DFT results

Measurements on Ir (Fm-3m) find a shear modulus of 210 GPa (fcc), a Young's modulus of 528 GPa (fcc, 293 K), a C11 of 590 GPa (fcc), a C12 of 242 GPa (fcc, 298 K) and a C44 of 270 GPa (0 K).
Task: estimate the PBEsol result for fcc Ir (space group Fm-3m).
Answer: density of states within about 0.4 eV of the Fermi energy 0.942 states/eV per atom, Hill shear modulus 243.1 GPa, VRH-averaged elastic modulus E 604.2 GPa, single-crystal elastic constant C11 649.1 GPa, single-crystal elastic constant C12 262.4 GPa and single-crystal elastic constant C44 283.3 GPa

Task: estimate the LDA result for Al2NiCo (space group #123).
Answer: density of states within about 0.4 eV of the Fermi energy 0.601 states/eV per atom and max. atomic spin moment ms 0.000 μB

As measured, ZrC (Fm-3m) has a shear modulus of 162 GPa (298 K), a Young's modulus of 400 GPa (298 K), a C11 of 472 GPa (rock salt, single crystal), a C12 of 98.7 GPa (rock salt, single crystal) and a C44 of 160 GPa (roughly, at room temperature, from phonon dispersion curves).
Q: What does PBEsol give for rock-salt ZrC?
A: The density of states within about 0.4 eV of the Fermi energy is 0.159 states/eV per atom, the Hill shear modulus is 170.5 GPa, the VRH-averaged elastic modulus E is 412.6 GPa, the single-crystal elastic constant C11 is 497.1 GPa, the single-crystal elastic constant C12 is 106.9 GPa and the single-crystal elastic constant C44 is 155.9 GPa.

As measured, Mo (Im-3m) has a plasma energy of 7.2 eV (295 K, Drude fit). As measured, Mo (Im-3m) has a product of resistivity and mean free path of 6.2 10⁻¹⁶ Ω m² (film, 295 K, by Fuchs' model, Fuchs-Sondheimer fit of resistivity against thickness).
Q: What does r²SCAN give for Mo?
A: The density of states within about 0.4 eV of the Fermi energy is 0.596 states/eV per atom, the ħω_p (directional average) is 8.671 eV and the (ρλ)_avg over directions is 6.242 10⁻¹⁶ Ω m².

Task: estimate the PBEsol result for Sc4S3N (space group #221).
Answer: density of states within about 0.4 eV of the Fermi energy 0.382 states/eV per atom and Γ-point frequency of the computational cell's topmost phonon branch 398.8 cm-1

As measured, ZrN (Fm-3m) has a shear modulus of 160 GPa, a Young's modulus of 500 GPa (cubic), a C11 of 471 GPa (rock salt), a C12 of 88 GPa (rock salt) and a C44 of 138 GPa (rock salt).
Q: What does PBEsol give for rock-salt ZrN?
A: The density of states within about 0.4 eV of the Fermi energy is 0.324 states/eV per atom, the Hill shear modulus is 162.0 GPa, the VRH-averaged elastic modulus E is 405.1 GPa, the single-crystal elastic constant C11 is 599.8 GPa, the single-crystal elastic constant C12 is 105.6 GPa and the single-crystal elastic constant C44 is 121.4 GPa.

Q: What does r²SCAN give for B2 AuMg (space group #221)?
A: The density of states within about 0.4 eV of the Fermi energy is 0.259 states/eV per atom.

Q: What does r²SCAN give for Li (space group #229) (started as I-43d)?
A: The density of states within about 0.4 eV of the Fermi energy is 0.442 states/eV per atom and the energy relative to bcc is 0.51 meV per atom.

Q: What does LDA give for CdBa (space group #166)?
A: The density of states within about 0.4 eV of the Fermi energy is 0.785 states/eV per atom.

Task: estimate the PBEsol result for SnTa6Sb (space group #200).
Answer: density of states within about 0.4 eV of the Fermi energy 0.848 states/eV per atom and Γ-point frequency of the computational cell's topmost phonon branch 194.1 cm-1

Task: estimate the r2SCAN+D3(BJ) result for fluorite-type Ga2Au.
Answer: density of states within about 0.4 eV of the Fermi energy 0.284 states/eV per atom

Q: What does SCAN give for B1 YS?
A: The density of states within about 0.4 eV of the Fermi energy is 0.419 states/eV per atom.